Computed values

| crystal | space group | expt. | theory | remark | Pugh's ratio B/G | longitudinal sound velocity vL [km s⁻¹] | transverse acoustic velocity [km s⁻¹] | average elastic wave velocity vm [km s⁻¹] | Debye temperature θD [K] | minimum lattice contribution to the thermal conductivity [W/mK] |
|---|---|---|---|---|---|---|---|---|---|---|
| HfMoO4 | C2/m | - | r2SCAN+U | - | 2.28 | 6.87 | 3.61 | 4.04 | 524 | 1.5 |
| YPt9Sn2 | P4/mmm | - | DFT (r2SCAN) | metallic, and in good metals electrons carry most of the heat | 3.11 | 4.14 | 1.96 | 2.21 | 258 | 0.69 |
| NiGa2TeO6 | C2/c | - | r2SCAN+U | - | 2.37 | 5.56 | 2.89 | 3.23 | 422 | 1.2 |
| HgPo | Fm-3m | - | r2SCAN+rVV10 | metallic, and in good metals electrons carry most of the heat | 3.23 | 2.59 | 1.21 | 1.36 | 131 | 0.29 |
| Ca2RhAl3 | P6_3/mmc | - | DFT (r2SCAN) | metallic, and in good metals electrons carry most of the heat | 1.48 | 6.27 | 3.74 | 4.14 | 457 | 1.1 |
| La2CoIr3Ge4 | P-4m2 | - | DFT (r2SCAN) | metallic, and in good metals electrons carry most of the heat | 3.85 | 4.28 | 1.88 | 2.12 | 239 | 0.64 |
| LaBi3 | I4/mmm | - | r2SCAN+rVV10 | metallic, and in good metals electrons carry most of the heat | 4.97 | 2.66 | 1.06 | 1.20 | 114 | 0.27 |
| chalcopyrite AgGaTe2 | - | longitudinal speed of sound 2.99 km/s, Debye temperature 212 K (chalcopyrite) | r2SCAN+rVV10 | - | 2.82 | 3.49 | 1.71 | 1.92 | 184 | 0.40 |
| Nb5Mn | P4/mmm | - | DFT (r2SCAN) | metallic, and in good metals electrons carry most of the heat | 5.39 | 4.64 | 1.79 | 2.03 | 234 | 0.69 |
| C18H18Cu3N18Na2O6 | P-1 | - | r2SCAN+rVV10 | - | 2.28 | 3.41 | 1.79 | 2.01 | 271 | 0.80 |
| ZrTi2Zn | P4/mmm | - | DFT (r2SCAN) | metallic, and in good metals electrons carry most of the heat | 1.88 | 5.11 | 2.85 | 3.17 | 362 | 0.88 |
| ScZrCo | Cm | - | DFT (r2SCAN) | metallic, and in good metals electrons carry most of the heat | 2.12 | 4.99 | 2.69 | 3.00 | 335 | 0.81 |
| VNiP | P-62m | - | DFT (r2SCAN) | metallic, and in good metals electrons carry most of the heat | 1.68 | 6.96 | 4.01 | 4.45 | 583 | 1.6 |
| BaSrMgWO6 | F-43m | - | DFT (r2SCAN) | - | 1.61 | 6.13 | 3.58 | 3.97 | 504 | 1.3 |
| MgZn2MnS4 | I-42m | - | DFT (r2SCAN) | - | 2.69 | 5.54 | 2.76 | 3.10 | 335 | 0.81 |
| NiIr4ZnGa2 | P4/mmm | - | DFT (r2SCAN) | metallic, and in good metals electrons carry most of the heat | 2.33 | 4.99 | 2.60 | 2.91 | 365 | 1.0 |
| Zr2IrPd | P2_1/m | - | DFT (r2SCAN) | metallic, and in good metals electrons carry most of the heat | 4.14 | 4.52 | 1.93 | 2.18 | 245 | 0.66 |
| Mn3Rh4Ge | I4/mmm | - | DFT (r2SCAN) | metallic, and in good metals electrons carry most of the heat | 1.99 | 5.64 | 3.09 | 3.45 | 428 | 1.1 |
| Pt9In2Al | P4/mmm | - | DFT (r2SCAN) | metallic, and in good metals electrons carry most of the heat | 3.10 | 4.28 | 2.03 | 2.29 | 272 | 0.74 |
| BaAgBi | P6_3/mmc | Debye temperature 173 K (single crystal, calorimetric, low-temperature Cp/T fit with T^3 and T^5 terms) | r2SCAN+rVV10 | - | 1.55 | 3.14 | 1.85 | 2.05 | 191 | 0.37 |
| NH4(HF)3F | R3c | - | r2SCAN+rVV10 | - | 2.81 | 4.37 | 2.15 | 2.41 | 358 | 1.2 |
| Ba2CaYSe4 | P2/m | - | r2SCAN+rVV10 | metallic, and in good metals electrons carry most of the heat | 1.68 | 4.36 | 2.51 | 2.79 | 269 | 0.55 |
| CuMgGeO4 | Imma | - | DFT (r2SCAN) | - | 2.53 | 7.11 | 3.62 | 4.05 | 553 | 1.7 |
| BaTi(AsO4)2 | C2/m | - | DFT (r2SCAN) | - | 1.45 | 5.09 | 3.05 | 3.38 | 410 | 1.0 |